PbSn4SeTe4 in I4mm (+3% biaxial strain in the (100) plane) was studied in r2SCAN, where its lattice parameter c equals 33.02 Å, its crystal density equals 6.265 g/cm³, its mean NN distance equals 2.968 Å, its shortest Te–neighbor distance in the first coordination shell equals 2.981 Å, its maximum first-shell bond length around tellurium equals 3.829 Å and its strain component in the direction normal to (100) equals -1.910 %.
Within PET-OMAD-S (machine-learned potential), SrCa2Te3 in P-3m1 (remark: without LO-TO splitting) is found to have a maximum zone-center phonon frequency (no LO-TO splitting) of 217 cm^-1.
monoclinic CaBiS₃ (calcium bismuth sulfide) in C2/m, monoclinic (in the unit cell of CaBiSe₃) was studied in r2SCAN, where its mean NN distance equals 2.550 Å and its average distance from the S site to its first coordination shell equals 2.848 Å.
Within BEEF-vdW, trigonal Al₂AsB₂P₃ in P3m1, trigonal is found to have a min. optical phonon freq. at Γ (imag. as negative) of 64.33 cm^-1.
monoclinic Se₂Te₂VZr in P2/m, monoclinic (in the unit cell of ZrHfSe₂Te₂) was studied in PBEsol+DMFT, where its largest long-lived d-shell local moment in the paramagnetic state equals 1.499 Bohr magnetons, its maximum instantaneous local moment of a d shell equals 2.238 Bohr magnetons and its mass enhancement m*/m equals 2.470.
BeAl2SiN4 in I-42m was studied in PBEsol, where its static relative permittivity equals 9.0.
cubic Ba₂RuZnO₆ (barium ruthenium zinc oxide) in Fm3̄m, cubic was studied in PBEsol (remark: not the ground state), where its heat of formation equals -1.93 eV atom⁻¹.
rhombohedral BiCd₂Li₂P in R3m, rhombohedral was studied in r2SCAN, where its heat of formation equals -0.41 eV atom⁻¹.
Within PBEsol, monoclinic intermetallic Sc₄HfTiIr₆ in C2/m, monoclinic ((100) biaxial strain, ε = +0.5%) is found to have a min. optical phonon freq. at Γ (imag. as negative) of 61.50 cm^-1.
Within r2SCAN, tetragonal CoNiGa₂Ge₂ (cobalt nickel gallium germanide) in P4̄m2, tetragonal is found to have a crystal density of 7.818 g/cm³, a mean NN distance of 2.460 Å, an average distance from Co to its 12 nearest neighbors of 2.584 Å and an average distance from Ni to its 12 nearest neighbors of 2.584 Å.
Within r2SCAN, tetragonal intermetallic VCo₃Al₂ in P4/mmm, tetragonal (uniaxially strained by -1.2% along [001]) is found to have an atomic volume of 11.6 Å3/atom.
tetragonal intermetallic Nb₈Cu₃Ag in I4mm, tetragonal was studied in r2SCAN, where its polycrystalline longitudinal sound velocity equals 4.978 km/s, its vt (polycrystal) equals 1.990 km/s and its θD^el equals 263.5 K.
trigonal AlBNP in P3m1, trigonal (-3% uniaxial deformation along [11̄00], cell otherwise fixed) was studied in r2SCAN, where its mean NN distance equals 1.753 Å, its shortest N–neighbor distance in the first coordination shell equals 1.602 Å and its maximum first-shell bond length around nitrogen equals 1.602 Å.
Within PBEsol, AuPdSn in F-43m (remark: without LO-TO splitting) is found to have a maximum zone-center phonon frequency (no LO-TO splitting) of 165 cm^-1.
Within PBEsol, MgYNO in P4/mmm is found to have an atomic volume of 12.5 Å3/atom.
Within PBEsol, YInS3 in Pnma is found to have a static relative permittivity of 26.1.
Within r²SCAN+SOC, rhombohedral Cu₃S₃SeV in R3m, rhombohedral is found to have an atomic volume of 20.0 Å3/atom.
Within r2SCAN, trigonal CGe₃Si₂ in P3m1, trigonal ((101̄0) biaxial strain, ε = +0.5%) is found to have a calculated band gap of 0.00 eV.
tetragonal Mg₂ZnCdSe₄ (magnesium zinc cadmium selenide) in I4̄, tetragonal was studied in DSH, where its calculated band gap equals 3.37 eV.
trigonal BaSnV₂O₈ (barium tin vanadium oxide) in P3̄m1, trigonal was studied in HSE06, where its atomic volume equals 16.4 Å3/atom.
orthorhombic intermetallic YRuIr in Imma, orthorhombic (+3% (001) biaxial strain, out-of-plane dimension fixed) was studied in OFR2, where its DOS within ~0.2 eV of EF equals 1.027 states/eV per atom.
Within HSE06, MgCd2ZnTe4 in R3m is found to have a calculated smallest direct gap of 1.733 eV.
Within PBEsol, tetragonal intermetallic CsRbCa₂Bi₂ in P4mm, tetragonal (remark: doubtful) is found to have a directional harmonic mean hole mass ⟨1/mh*⟩⁻¹ of 2.463 m_0.
Within r2SCAN, orthorhombic Ba₂Mg₃CdSb₄ (barium magnesium cadmium antimonide) in C222, orthorhombic is found to have an atomic volume of 31.0 Å3/atom.
In experiments on unstrained GaSe (R3m), the band gap is 2.1 eV (Photoluminescence). Within DD-r²SCANH, gamma-gallium monoselenide in R3m, rhombohedral (uniaxially strained by +2% along [11̄00]) is found to have a calculated smallest direct gap of 1.977 eV.
orthorhombic Al₄S₄SeTe in Imm2, orthorhombic was studied in r2SCAN, where its min. optical phonon freq. at Γ (imag. as negative) equals 59.81 cm^-1, its mean electronic dielectric constant ε∞ equals 4.671 and its mean long-wavelength refractive index equals 2.161.
Within HSE06, hexagonal Ca₂HgCuP₂ (calcium mercury copper phosphide) in P6̄m2, hexagonal is found to have a DOS within ~0.2 eV of EF of 0.332 states/eV per atom, a G_Hill of 25.18 GPa, a VRH Young's modulus of 66.31 GPa, a single-crystal elastic constant C11 of 117.3 GPa, a single-crystal elastic constant C12 of 55.18 GPa and a single-crystal elastic constant C13 of 36.53 GPa.
Within PBEsol, monoclinic Sr₂MgZr₃N₆ (strontium magnesium zirconium nitride) in C2/m, monoclinic (remark: doubtful) is found to have an effective mass of electrons of 0.28 m_0.
Within r2SCAN, monoclinic AgAsAuBa₂P in Cm, monoclinic is found to have an atomic volume of 26.8 Å3/atom.
cubic Hf₄O (hafnium oxide) in Pm3̄m, cubic was studied in PBEsol, where its atomic volume equals 17.7 Å3/atom.
Within PBEsol, trigonal SrCa₂Se₃ (strontium calcium selenide) in P3̄m1, trigonal is found to have an atomic volume of 26.7 Å3/atom.
orthorhombic Al₃As₃InP in Pmm2, orthorhombic (uniaxially strained by -1% along [010]) was studied in optB88-vdW, where its calculated smallest direct gap equals 1.158 eV.